Calculated properties

NbWGe4 (#123)
functional: DFT-PBE
cell volume per atom: 16.1 A^3/atom

Pb2SnS3 (I4/mmm)
functional: DFT-PBEsol
cell volume per atom: 25.0 A^3/atom

ZnTe (F-43m), -1.2% biaxial strain in the (001) plane
functional: LAK
cell volume per atom: 29.7 A^3/atom
expt.: unstrained ZnTe (F-43m): volume 28.22 Å³/atom (diffraction)

GaAl2PAs2 (#119)
functional: PET-OMAD-S (machine-learned potential)
cell volume per atom: 22.0 A^3/atom

GaAlP2 (I-42d)
functional: PET-OMAD-S (machine-learned potential)
cell volume per atom: 20.3 A^3/atom

NbSiAs (#129), -1% biaxial strain in the (001) plane
functional: MACE-MPA-0 (machine-learned potential)
cell volume per atom: 16.2 A^3/atom
expt.: unstrained NbSiAs (P4/nmm): volume 16.04 Å³/atom (diffraction)

TaCoCuAl (#99)
functional: DFT-r2SCAN
cell volume per atom: 13.1 A^3/atom

cubic BAs (#216), +1.5% uniaxial strain along [111]
functional: MACE-MPA-0 (machine-learned potential)
cell volume per atom: 14.0 A^3/atom
expt.: unstrained BAs (F-43m): volume 13.63 Å³/atom (diffraction)

MgO (Fm-3m), +0.8% uniaxial strain along [001]
functional: rigid-ion Morse (force field)
cell volume per atom: 9.6 A^3/atom
expt.: unstrained MgO (Fm-3m): volume 9.35 Å³/atom (300 K, diffraction)

rocksalt CaO (#225), +1.5% uniaxial strain along [001]
functional: DFT-PBE
cell volume per atom: 14.4 A^3/atom
expt.: unstrained CaO (Fm-3m): volume 13.92 Å³/atom (300 K, diffraction)

BaSr3S4 (#221)
functional: DFT-PBEsol
cell volume per atom: 28.1 A^3/atom

zincblende HgSe (#216), at 2 GPa
functional: Stillinger-Weber (force field)
cell volume per atom: 27.1 A^3/atom
expt.: HgSe (F-43m) at ambient pressure: volume 27.98 Å³/atom (diffraction)

HfZrC2 (#123)
functional: DFT-PBEsol
cell volume per atom: 12.5 A^3/atom

V3NbN4 (#123)
functional: PET-OMat-S (machine-learned potential)
cell volume per atom: 9.5 A^3/atom

ZB GaAs, -1.2% uniaxial strain along [110]
functional: DFT-r2SCAN
cell volume per atom: 22.6 A^3/atom
expt.: unstrained GaAs (F-43m): volume 22.59 Å³/atom (diffraction)

Nb3In (Pm-3n)
functional: PET-OMat-S (machine-learned potential)
cell volume per atom: 19.0 A^3/atom
expt.: volume 18.64 Å³/atom (diffraction)

WVGeSi3 (#99)
functional: PET-OMat-S (machine-learned potential)
cell volume per atom: 13.7 A^3/atom

Sc3AlN4 (#166)
functional: PET-OMAD-S (machine-learned potential)
cell volume per atom: 10.4 A^3/atom

GeSi2 (P3m1)
functional: DFT-PBE
cell volume per atom: 21.4 A^3/atom

LaAlGe (I41md), +1.2% biaxial strain in the (001) plane
functional: revPBE+D3(BJ)
cell volume per atom: 22.9 A^3/atom
expt.: unstrained LaAlGe (I41md): volume 23.23 Å³/atom (diffraction)

zincblende GaP
functional: GFN1-xTB (tight binding)
cell volume per atom: 22.5 A^3/atom
expt.: volume 20.24 Å³/atom (diffraction)

TiNi2Zr (Fm-3m)
functional: RPBE
cell volume per atom: 15.3 A^3/atom

hexagonal La2O2S
functional: DFT-PBE
cell volume per atom: 20.1 A^3/atom
expt.: volume 19.70 Å³/atom (diffraction)

InGaAlP3 (#156), +1.6% uniaxial strain along [0001]
functional: r²SCAN+D3(BJ)
cell volume per atom: 22.1 A^3/atom

Ga3Sb2As (I-4m2)
functional: PET-OMAD-S (machine-learned potential)
cell volume per atom: 26.5 A^3/atom

hcp Re (#194)
functional: DFT-r2SCAN
cell volume per atom: 14.7 A^3/atom
expt.: volume 14.71 Å³/atom (diffraction)

hexagonal CdS
functional: DFT-PBEsol
cell volume per atom: 24.7 A^3/atom
expt.: volume 25.12 Å³/atom (diffraction)

Mo3Cu (#221)
functional: PET-OMat-S (machine-learned potential)
cell volume per atom: 14.8 A^3/atom

LaIr2 (#227)
functional: DFT-PBEsol
cell volume per atom: 18.6 A^3/atom
expt.: volume 18.92 Å³/atom (diffraction)

zincblende CdTe (#216)
functional: PBE+D3(BJ)+SOC
cell volume per atom: 34.7 A^3/atom
expt.: volume 34.01 Å³/atom (diffraction)

W2CSi (#25)
functional: DFT (LDA)
cell volume per atom: 12.8 A^3/atom

CsAu3S2 (P-3m1)
functional: DFT-r2SCAN
cell volume per atom: 30.0 A^3/atom
expt.: volume 28.11 Å³/atom (diffraction)